First-principles data

Compound	Symmetry	Case	experiment	Theory	Remark	Result
triclinic TaMoCo₅Pt	P1, #1	-	-	PBEsol	-	ΔHf -0.24 eV per atom
rhombohedral Mg₄Au₃Sn	R3̄m, #166	-	-	SevenNet-l3i5 (machine-learned potential)	without LO-TO splitting	top zone-centre optical mode 211 1/cm
BaCa2InO4F	I4/mcm	on the lattice of BaCa2GaO4F	-	HSE06	-	average distance from each atom to its closest neighbor 2.191 Å; mean distance between the indium site and the 4 closest atoms 2.002 Å
rhombohedral LiCdSeH	R3̄m, #166	on the lattice of LiZnSeH	-	PBEsol0	-	calculated band-gap energy 3.04 eV
NbS₂	-	ultrathin sheet, +2% uniaxial strain in its plane, at right angles to a shortest lattice vector	-	PBEsol	-	lowest zone-centre optic mode frequency (negative when imaginary) 226.2 1/cm
CdSn3O4	I4mm	-	-	LDA	doubtful: it includes the strain energy of another functional's geometry	ΔHf -1.43 eV per atom
monoclinic AlBN₂	P2₁/m, #11	-	-	HSE06+D3(BJ)	-	density of states within about 0.2 eV of the Fermi energy 0.104 states/eV per atom
tetragonal MgZn₄SSe₄	I4̄m2, #119	on the lattice of CdZn4SSe4	-	PBEsol	-	K0 59 GPa
cubic BaSrHgSi	F4̄3m, #216	-	-	PET-OMAD-S (machine-learned potential)	-	ΔHf -0.42 eV per atom
tetragonal Fe₅Ge	P4/mmm, #123	-	-	AM05	-	magnetic moment 1.92 μB/atom
tetragonal K₂CuAuF₆	I4/mmm, #139	-	-	PBEsol+DMFT	-	max. long-lived d moment (PM state) 0.812 μ_B; largest equal-time local magnetic moment of any d shell 0.988 μ_B; quasiparticle mass enhancement 5.351
tetragonal Fe₅CoNi₂	I4/mmm, #139	-2% biaxial strain in the (001) plane	-	r2SCAN	-	density of states within about 0.2 eV of the Fermi energy 0.523 states/eV per atom; spin polarization near EF -49.33 %; maximum local spin moment 2.803 μ_B
monoclinic BaRuN₃	C2/m, #12	-	-	PBEsol	-	density of states within about 0.2 eV of the Fermi energy 0.279 states/eV per atom; total-energy difference E − E_Pmc21 21.43 meV/atom
tetragonal Ti₃NbNi₂	P4/mmm, #123	-	-	PET-OMat-S (machine-learned potential)	without LO-TO splitting	top zone-centre optical mode 291 1/cm
Ti4P5	I4/m	-	-	LDA	doubtful: it includes the strain energy of another functional's geometry	ΔHf -0.97 eV per atom
monoclinic GaBr₂	C2/m, #12	at 6 GPa	-	GW (G0W0 from r2SCAN)	-	E_onset (α = 10 μm⁻¹) 4.895 eV; optical reflectivity at a wavelength of 589 nm 13.00 %; refractive index n (λ = 589 nm) 2.128; Im(ñ) at 589 nm 0.000; refractive index n (λ = 193 nm) 2.510; Im(ñ) at 193 nm 0.988
hexagonal Mo₂AlN	P6₃/mmc, #194	on the lattice of Mo2CrN	-	PBEsol	-	average distance from each atom to its closest neighbor 2.255 Å; mean distance between the aluminum site and the 12 closest atoms 2.776 Å
orthorhombic Mg₂Cd₃S₃Se₂	Imm2, #44	+1% uniaxial strain along [001]	-	HSE06	-	calculated smallest direct gap 2.339 eV; strain energy 0.195 meV/atom; longitudinal stress in uniaxial tension (+) or compression (−) 0.283 GPa
Pt4GeTe5	R-3m	-2.4% biaxial strain in the (11-20) plane	-	HISS	-	calculated band-gap energy 0.00 eV
tetragonal YbMn₂Ge₂	I4/mmm, #139	+0.8% biaxial strain in the (001) plane	unstrained YbMn2Ge2 (I4/mmm): a = 4.043, c = 10.941 Å (diffraction)	r2SCAN	not the ground state	cell length a 4.185 Å; c lattice constant 10.81 Å; crystallographic density Dx 7.513 g/cc; average distance from each atom to its closest neighbor 2.668 Å; distance from ytterbium to the closest atom in its first coordination shell 3.216 Å; longest Yb–neighbour distance in the first coordination sphere 3.418 Å
tetragonal AgCa₂AlTe₄	I4̄2m, #121	-	-	LDA	-	calculated smallest direct gap 1.848 eV
monoclinic YAgAl	C2/m, #12	-	-	r2SCAN	-	K0 81 GPa
orthorhombic ScAl₄N₅	Immm, #71	-3.6% biaxial strain in the (001) plane	Al0.8Sc0.2N (wurtzite, P63mc): refractive index 2.124 (film, at 1550 nm, in the basal plane, prism coupling)	MGGAC	-	E_onset (α = 10 μm⁻¹) 4.666 eV; optical reflectivity at a wavelength of 589 nm 16.12 %; refractive index n (λ = 589 nm) 2.341; Im(ñ) at 589 nm 0.000; refractive index n (λ = 193 nm) 2.490; Im(ñ) at 193 nm 0.597
tetragonal WO₃	P4/nmm, #129	+1.5% shear strain between [001] and [100]	unstrained WO3 (P21/c): smallest direct gap 3.5 eV (direct optical gap, photoelectrochemical)	HSE06	-	calculated smallest direct gap 1.730 eV; strain energy 0.630 meV/atom; shear stress component 0.943 GPa